Calculated properties

| Formula | Space group | Case | observed | Theory | Bulk modulus B0 [GPa] |
|---|---|---|---|---|---|
| Cs2AuBiBr6 | P4/mmm | - | - | SevenNet-l3i5 (machine-learned potential) | 19 |
| face-centered cubic Ti | - | - | Ti (phase not stated): bulk modulus 109 GPa (120 K) | GFN1-xTB (tight binding) | 153 |
| ScYAlN₃ | P3m1 | - | - | LDA | 215 |
| chalcopyrite ZnSnAs₂ | - | - | - | r2SCAN | 63 |
| Al₃V₃N₈ | P6̄ | - | - | MACE-MPA-0 (machine-learned potential) | 135 |
| K3VBi2O9 | P4/mmm | - | - | PET-OMat-S (machine-learned potential) | 73 |
| ScGa₂AlS₆ | R3 | - | - | LDA | 98 |
| CaBi2SnO6 | R-3 | - | - | SevenNet-l3i5 (machine-learned potential) | 73 |
| RuNi₂Si₆ | Immm | - | - | PET-OMat-S (machine-learned potential) | 159 |
| Li₂Fe₂PAs | P4mm | - | - | SevenNet-0 (machine-learned potential) | 59 |
| diamond cubic Si | Fd3̄m | - | bulk modulus 97.8 GPa (single crystal, 293 K, from single-crystal elastic constants) | WC | 90 |
| InAlN2 | P3m1 | - | - | MACE-MPA-0 (machine-learned potential) | 146 |
| Bi2O2Se | I4/mmm | - | - | PBEsol | 88 |
| AlAg | R3̄m | - | - | PBE | 88 |
| AlGa₂PAs₂ | Imm2 | - | - | PBE | 68 |
| Y₂SSe₂ | P6̄m2 | - | - | PET-OMat-S (machine-learned potential) | 56 |
| face-centered cubic Ag | - | - | bulk modulus 103.8 GPa (300 K, adiabatic) | r2SCAN | 104 |
| Cd5Se4Te | I-4m2 | - | - | PBEsol | 50 |
| TlRbNiF₄ | I4mm | - | - | PET-OMat-S (machine-learned potential) | 36 |
| Ag₂Hg | P6/mmm | - | - | PBE+D3(BJ) | 90 |
| GaSb-I | - | - | bulk modulus 56.2 GPa (300 K, from elastic constants) | PBEsol+D3 | 56 |
| Ga5AlN6 | Cm | - | - | GFN1-xTB (tight binding) | 98 |
| purple gold (Al₂Au) | - | - | - | PBE | 105 |
| monoclinic InSe | - | - | bulk modulus 44 GPa (equation-of-state fit) | PBE+D3(BJ) | 33 |
| LaSn₃ | Pm3̄m | on the lattice of LaPb3 | unstrained LaSn3 (Pm-3m): bulk modulus 51.5 GPa (295 K, from elastic constants of the neutron phonon dispersion) | PBE+D3 | 40 |
| HgGa2S4 | I-4 | on the lattice of HgGa2Se4 | HgGa2S4 (defect chalcopyrite, I-4): bulk modulus 48.1 GPa (powder, high-pressure experiment) | PBE | 22 |
| SrFe₂SnO₆ | P4/mmm | - | - | PET-OMat-S (machine-learned potential) | 141 |
| NiAs-type PtPb | - | - | - | PBE | 90 |
| LiAgSe | F4̄3m | - | - | PBEsol | 54 |
| fluorite-type PtAl₂ | - | - | - | PET-OMat-S (machine-learned potential) | 132 |
| CuAu-I ordered InGaAs₂ | P4̄m2 | - | - | AM05 | 58 |
| fcc Ir | Fm-3m | - | bulk modulus 341 GPa (fcc, 300 K, neon pressure medium, to 70 GPa, XRD compression) | GFN1-xTB (tight binding) | 211 |